[DFT-HSE06] monoclinic GaAl3In6P10 in Pm, monoclinic, -3% biaxial strain in the (100) plane: calculated min. direct gap = 1.852 eV, hole conductivity effective mass (directional harmonic mean) = 0.272 m_0, energy relative to the unstrained structure = 21.57 meV per atom, average in-plane stress (tensile positive) = -5.054 GPa
[DFT-HSE06] cotunnite hafnium oxide in Pnma, orthorhombic, +2% uniaxial strain along [010]: calculated min. direct gap = 5.172 eV, optical transition energy (median) = 10.52 eV [measured: unstrained HfO2 (phase not stated): smallest direct gap 5.9 eV]
[DFT-HSE06] orthorhombic Na2AuAsS4 in Pmn21, orthorhombic, on the lattice of AgNa2AsS4: calculated min. direct gap = 2.004 eV
[HSE12] rhombohedral In2Zn3Se6 in R3, rhombohedral, +1.5% uniaxial strain along [11-20]: calculated min. direct gap = 2.196 eV
[rSCAN] hexagonal lithium antimonide in P63/mmc, hexagonal, +2.4% biaxial strain in the (0001) plane: calculated min. direct gap = 2.203 eV [measured: Li3Sb (Fm-3m): smallest direct gap 3.1 eV (film, optical)]
[DFT-HSE06] orthorhombic CdCaBaP2 in Cmc21, orthorhombic, on the lattice of BaCaZnP2: calculated min. direct gap = 1.768 eV
[B3LYP] monoclinic C6H8Cl2N2Pd in P2/c, monoclinic, +2% biaxial strain in the (010) plane, other dimensions held: calculated min. direct gap = 3.444 eV
[DD-r2SCANH] cubic Ta4Li3KO12 in Im-3, cubic: calculated min. direct gap = 5.000 eV
[DFT (LDA)] ZnTaVO6 in Cm: calculated min. direct gap = 2.450 eV
[DFT-HSE06] rhombohedral Ga2ScYN4 in R3m, rhombohedral: calculated min. direct gap = 2.063 eV
[DFT-HSE06] orthorhombic CaH2F4 in Fddd, orthorhombic: calculated min. direct gap = 9.997 eV, G_VRH = 23.95 GPa, E_Hill = 63.15 GPa, Voigt-Reuss-Hill Poisson ratio ν_VRH = 0.318, longitudinal wave velocity of the polycrystalline aggregate = 5.889 km s⁻¹, transverse acoustic velocity vT in polycrystalline form = 3.041 km s⁻¹
[HSEsol] monoclinic HgZnS2 in P21/m, monoclinic: calculated min. direct gap = 1.656 eV, hole conductivity effective mass (directional harmonic mean) = 0.384 m_0
[DFT-HSE06] orthorhombic Pb5STe2Se2 in Imm2, orthorhombic, +1.5% uniaxial strain along [010]: calculated min. direct gap = 0.837 eV
[r2SCAN+D3(BJ)] monoclinic C10H4Br2N4S4 in P21/c, monoclinic, at 2 GPa: calculated min. direct gap = 1.360 eV
[r2SCAN0] rhombohedral GaBAs2 in R3m, rhombohedral: calculated min. direct gap = 1.834 eV
[PBEsol+U] monoclinic VNbO5 in Cc, monoclinic: calculated min. direct gap = 2.225 eV
[r2SCAN+rVV10] triclinic C4H5BrClN3 in P-1, triclinic, +3% biaxial strain in the (001) plane: calculated min. direct gap = 2.716 eV
[vdW-DF-cx] Zr3TiO8 in P-43m, at 2.5 GPa: calculated min. direct gap = 3.488 eV
[r2SCAN+D3(BJ)] BClBrI in P21/m, -1% biaxial strain in the (010) plane: calculated min. direct gap = 3.799 eV
[optB88-vdW] scheelite-type yttrium orthovanadate, -4.5% uniaxial strain along [001]: calculated min. direct gap = 2.828 eV [measured: unstrained YVO4 (I41/amd): band gap 3.8 eV]
[HSEsol] Pb2MgGeS4 in Pmm2: calculated min. direct gap = 0.427 eV
[DFT-PBEsol] K2CdSiTe4 in Fmm2, +2.25% biaxial strain in the (010) plane: calculated min. direct gap = 0.750 eV
[HSE06+D3] SnIBr2 in C2/m: calculated min. direct gap = 3.055 eV
[DFT-HSE06] LaAgSeSO8 in P3m1, +2.4% biaxial strain in the (0001) plane, other dimensions held: calculated min. direct gap = 5.006 eV, energy relative to the unstrained structure = 5.666 meV per atom, average in-plane stress (tensile positive) = 2.581 GPa
[LAK] tetragonal Mg2Pb2SeTe3 in P-4m2, tetragonal: calculated min. direct gap = 1.294 eV
[GW (G0W0@r2SCAN)] monoclinic ZrCu2Sr2Se5 in C2/m, monoclinic (remark: doubtful): calculated min. direct gap = 0.738 eV
[DFT-r2SCAN] monoclinic germanium disulfide in P21/c, monoclinic, on the lattice of SiS2: calculated min. direct gap = 2.647 eV
[DFT-HSE06] orthorhombic CdLaCsSe3 in Cmcm, orthorhombic, on the lattice of CsLaCdTe3: calculated min. direct gap = 2.787 eV
[DFT-r2SCAN] MgGaF5 in C2/c: calculated min. direct gap = 6.266 eV
[M08-SO] Rb2NiBrCl2I in Amm2: calculated min. direct gap = 5.630 eV
[DFT-HSE06] BiGaO3 in R-3c: calculated min. direct gap = 3.645 eV
[HSEsol] orthorhombic CdAg2GeS2Se2 in Fmm2, orthorhombic: calculated min. direct gap = 1.052 eV